Computed values

Br1 Cs4 N1 in P4̄3m, cubic by PBEsol -> volume 66.2 A^3/atom
ordered ZnS₀.₇₅Se₀.₂₅ in Cm, monoclinic by PBEsol -> calculated minimum direct band gap 1.778 eV
Al2 Cu3 Fe3 in R3̄m, rhombohedral by EAM (force field) -> single-crystal elastic constant C44 43.11 GPa
S1 Se1 Zr1 in P3m1, trigonal, isolated sheet, 2 layers by PBE+D3(BJ) -> valence band maximum below the vacuum level 5.74 eV
VTaO4 in I-4m2, (100) surface, 5.8 Å film by r2SCAN+rVV10 -> DOS within ~0.2 eV of E_F 0.227 states/eV per atom, spin polarization near the Fermi level 66.78 %, largest on-site spin moment 1.674 Bohr magnetons
Co1 Ni1 Si2 in Pmm2, orthorhombic, (110)-oriented surface, 8.6 Å film by LDA -> work function Φ 5.11 eV
C2 Ge2 Si1 in Cm, monoclinic by PET-OMAD-S (machine-learned potential) -> volume 13.3 A^3/atom
PbSe, sheet by PBE -> electron effective mass 0.13 m₀
ordered Hg₀.₂₅Mg₀.₇₅S₀.₅Se₀.₅ in P3m1, trigonal by PBEsol -> formation energy -1.01 eV atom⁻¹
ScInGa2Se6 in P-3m1 by PBE -> DOS within ~0.4 eV of E_F 0.342 states/eV per atom
ordered InP₀.₄As₀.₆ in R3m, rhombohedral by PBE -> volume 28.3 A^3/atom
Cd2Mg3ZnO6 in Cm by PBE -> average distance between Zn and its 4 nearest neighbours 2.039 Å, average distance between Mg and its 4 nearest neighbours 2.003 Å
cubic strontium titanate, point defect Ca_{Sr}, 1 in 8 by TPSS (remark: doubtful: it includes the strain energy of another functional's geometry) -> ΔE_sub 0.33 eV
Re1 S4 Ta1 in Pm, monoclinic, isolated sheet, 3 layers by LDA -> calculated energy gap 0.67 eV
β-germanium nitride, (0001)-oriented surface, 6.2 Å film by PBE -> calculated energy gap 1.15 eV
SnS₂ (tin disulfide) in Fd3̄m, cubic, (001)-oriented surface, 7.9 Å film by BLYP+D3(BJ) -> CBM depth below vacuum 4.77 eV; vs measured: SnS2 (2H polytype, hexagonal layered, P-3m1): electron affinity = 4.16 eV (single crystal, (001) face, 300 K, IPES and XPS secondary electron cut-off)
CaFe2PAs in I4mm, (100) surface, 7.8 Å film by PBE (remark: doubtful) -> calculated energy gap 0.00 eV
CsCl-type cesium iodide in Pm3̄m, cubic, (110)-oriented surface, 16.5 Å film by PET-OMAD-S (machine-learned potential) -> specific surface energy 0.11 J m-2
HfWN2 in P-6m2, O substituting for N, 25% O by PBEsol -> DOS within ~0.4 eV of E_F 0.403 states/eV per atom
Ag3 La1 in Fm3̄m, cubic by r²SCAN -> volume 22.7 A^3/atom
Al1 H4 Th2 in I4/mcm, tetragonal, point defect Vac_{H}×, 42-atom cell by r²SCAN -> DOS within ~0.4 eV of E_F 0.273 states/eV per atom
ordered Sn₀.₆₂₅Si₀.₃₇₅ in P4̄3m, cubic by PW91 (remark: doubtful: it includes the strain energy of another functional's geometry) -> formation energy 0.14 eV atom⁻¹
ordered In₀.₂₅Ga₀.₅Al₀.₂₅P in Amm2, orthorhombic by PBEsol -> electron effective mass 0.24 m₀
Ni2 Pd4 Si3 in Amm2, orthorhombic, (010)-oriented surface, 21.2 Å film by r²SCAN -> work function Φ 4.72 eV